PrNi3Ga2 (P-62m) by PBE -> formation energy -0.51 eV/atom
CaMgNCl (I-4m2, #119) by PBE+rVV10L -> conduction-band effective mass 0.23 mₑ
Li2TiWO6 (R3, #146), -2.25% [0001] uniaxial strain by PBE -> lattice parameter along the a axis 5.139 Å, lattice parameter c 13.40 Å, ρ 5.550 g/cm3, average distance from each atom to its closest neighbor 1.893 Å, smallest first-neighbour distance of lithium 2.051 Å, largest Li–ligand distance in the first coordination shell 2.279 Å
Ga2AsP (Cm) by PBEsol -> smallest first-neighbour distance of phosphorus 2.344 Å, largest P–ligand distance in the first coordination shell 2.371 Å
Al3PAs2 (P3m1), +1.2% biaxial strain in the (0001) plane by GFN1-xTB (tight binding) -> ΔE vs. the undeformed cell 2.631 meV atom⁻¹, mean in-plane stress (negative in compression) 1.596 GPa
Mg2PCl (R3m, #160) by PBEsol -> lattice parameter along the a axis 4.235 Å, lattice parameter c 19.16 Å, ρ 1.925 g/cm3, average distance from each atom to its closest neighbor 2.460 Å
W7Cr (C2/m, #12) by RPBE -> average volume per atom 15.7 Å3/atom
Cu2GaAlO4 (Pc, #7) by SevenNet-0 (machine-learned potential) -> formation energy -1.55 eV/atom
ReRu (Pm-3m, #221) by PBEsol -> computed band-gap energy 0.00 eV
C (carbon), nanosheet, in-plane uniaxial ε = -2%, ⊥ shortest lattice translation by PET-OMAD-S (machine-learned potential) -> lowest Γ-point phonon frequency excluding acoustic modes (imaginary reported as negative) 868.8 cm⁻¹
LiSrTiH6 (F-43m, #216), -3% [111] uniaxial strain by PBEsol -> computed band-gap energy 0.00 eV
Al4PAs2Sb (Pmm2, #25) by PBE+D4 -> conduction-band effective mass 0.24 mₑ
MgBi (P-6m2, #187) by r2SCAN (remark: doubtful: it relaxed to a cell whose proportions differ from the given one's by over 8%) -> lowest Γ-point phonon frequency excluding acoustic modes (imaginary reported as negative) 131.2 cm⁻¹
InGaSe2, nanosheet by LDA -> lowest Γ-point phonon frequency excluding acoustic modes (imaginary reported as negative) 44.97 cm⁻¹
CrVO4-type PVO4 (Cmcm, #63) by PBEsol0 (remark: not the ground state) -> highest spin magnetic moment among all atomic sites 1.535 μB [expt.: ordered moment = 0.8 μB (for V, at 2 K, by neutron diffraction, on a powder)]
Mn3Sn (P6_3/mmc, #194), spin-paired calculation by PBE -> average volume per atom 13.4 Å3/atom [expt.: Mn3Sn (P63/mmc): volume = 15.77 Å³/atom (diffraction)]